SrCaTi2O6 (Cmmm, orthorhombic), -1% biaxial strain in the (001) plane | RPBE+U | volume: 12 Å³/atom
RbSr2V3O10 (P4/mmm, tetragonal) | PBE+U | volume: 13 Å³/atom
Al2MoO6 (P42/mnm, tetragonal) | r2SCAN | volume: 10 Å³/atom
InAlN2 (P3m1, trigonal), P3m1 order with 38% unlike pairs | PET-OMat-S (machine-learned potential) | volume: 13 Å³/atom
AlGaAs2 (Cm, monoclinic) | GFN1-xTB (tight binding) | volume: 23 Å³/atom
RuAl2 (I4/mmm) | PBEsol | volume: 14 Å³/atom
Ag5CuSn2 (Pmm2, orthorhombic), -2% biaxial strain in the (010) plane | PBE | volume: 18 Å³/atom
MnInO3 (R3, rhombohedral), at 4 GPa | PBEsol | volume: 11 Å³/atom
Pt3IrGe2Si2 (Pm, monoclinic), +3% biaxial strain in the (010) plane | PBEsol | volume: 16 Å³/atom
KLaSn2O6 (P4/mmm, tetragonal), +0.8% biaxial strain in the (100) plane | PBEsol | volume: 14 Å³/atom
beta-SbO2 (C2/c, monoclinic) | LDA | volume: 12 Å³/atom; vs experiment: volume = 12.66 Å³/atom (diffraction)
cubic perovskite BaGeO3, at 2 GPa | rigid-ion Morse (force field) | volume: 12 Å³/atom
HAlO2 (Pa-3), +1.6% uniaxial strain along [001] | SCAN | volume: 7 Å³/atom; vs experiment: unstrained HAlO2 (Pnma): volume = 7.38 Å³/atom (diffraction)
rutile VO2 (P42/mnm, tetragonal) | r2SCAN | volume: 10 Å³/atom; vs experiment: volume = 9.77 Å³/atom (diffraction)
Sr2Tl2NP (Pmmm) | PET-OMat-S (machine-learned potential) | volume: 29 Å³/atom
In2GaAlSb4 (P-4m2, tetragonal) | PBE+D3 | volume: 33 Å³/atom
Sn (Imma), -4.5% biaxial strain in the (001) plane | PBEsol | volume: 25 Å³/atom; vs experiment: unstrained Sn (I41/amd): volume = 27.05 Å³/atom (diffraction)
TiCuSn (P63mc, hexagonal) | PBEsol | volume: 16 Å³/atom
Ta3WC4 (R-3m, rhombohedral), at 5 GPa | PET-OMAD-S (machine-learned potential) | volume: 11 Å³/atom
Li2AgBi (F-43m, cubic), +1% uniaxial strain along [001] | PET-OMat-S (machine-learned potential) | volume: 20 Å³/atom; vs experiment: unstrained Li2AgBi (F-43m): volume = 19.10 Å³/atom (diffraction)
hP12-WB2 (P63/mmc) | LDA | volume: 9 Å³/atom; vs experiment: volume = 8.91 Å³/atom (diffraction)
Cr2MnB2 (P4/mbm, tetragonal) | PBEsol (remark: not the ground state) | volume: 9 Å³/atom
In4PAs2Sb (Cm) | PBEsol | volume: 29 Å³/atom
β-MoSi2 (P6222), +2.4% uniaxial strain along [1-100] | LDA | volume: 13 Å³/atom; vs experiment: unstrained MoSi2 (I4/mmm): volume = 13.42 Å³/atom (diffraction)
NiCr2Se4 (Fd-3m, cubic) | PBE (remark: doubtful) | volume: 20 Å³/atom
C40 TaGe2 | PBEsol | volume: 16 Å³/atom; vs experiment: volume = 15.79 Å³/atom (diffraction)
TaNb3P4 (Pmm2, orthorhombic), +1.2% biaxial strain in the (010) plane | PBEsol | volume: 16 Å³/atom
ZrTiSi2 (P21/m, monoclinic) | PBE | volume: 16 Å³/atom
Fe2CoNi (P4/mmm, tetragonal) | PBE | volume: 12 Å³/atom
GeSiO4 (C2221, orthorhombic) | MACE-MPA-0 (machine-learned potential) | volume: 16 Å³/atom
YO (F-43m, cubic) | CHGNet 0.3.0 (machine-learned potential) | volume: 18 Å³/atom
InSb (Pmmn, orthorhombic), -0.75% uniaxial strain along [100] | PBE | volume: 28 Å³/atom; vs experiment: unstrained InSb (F-43m): volume = 33.85 Å³/atom (diffraction)